| Crystal | Space group | Case | lab value | Functional | Theoretical largest gap near E_F [eV] | Theoretical energy separation between the highest filled and lowest empty states [eV] |
|---|---|---|---|---|---|---|
| MgSb2O6 | P42/mnm | neutral O interstitial, 36-atom cell | undoped MgSb2O6 (P42/mnm): optical gap 4.3 eV (powder, optical) | r2SCAN | 2.202 | 2.202 |
| Pb3ZrTi2O9 | P4mm, No. 99 | substitutional Li on the Pb site (Li_Pb) (site 3 of 3), on 1 of 6 sublattice sites | - | TPSS | 1.979 | 0.000 |
| InGaP2 | Pm, No. 6 | - | Ga0.5In0.5P (alloy, F-43m): band gap 1.98 eV | SCAN | 1.172 | 1.172 |
| CdZn2Se3 | P3m1, No. 156 | - | - | PBE0 | 2.438 | 2.438 |
| Sn2GeSiO8 | Cmm2 | - | - | PBE+D3 | 0.942 | 0.942 |
| MgZnSn4O10 | Amm2, No. 38 | substitutional Sb on the Sn site (Sb_Sn) (site 1 of 2), on 1 of 12 sublattice sites | - | PW91+U | 1.289 | 0.000 |
| 2H-WSe2 | - | neutral interstitial Se (Se_i), 24-atom supercell at +0.5% (0001) epitaxial strain | undoped WSe2 (2H, P63/mmc): band gap 1.2 eV | HSE06 | 0.551 | 0.076 |
| γ-Si3N4 | Fd-3m, No. 227 | substitutional Ce on the Si site (Ce_Si) (4-fold site), 16.7% Ce-doped | undoped Si3N4 (cubic spinel, Fd-3m): band gap 4.8 eV (powder, soft X-ray absorption and emission spectroscopy) | MS2 | 1.791 | 1.791 |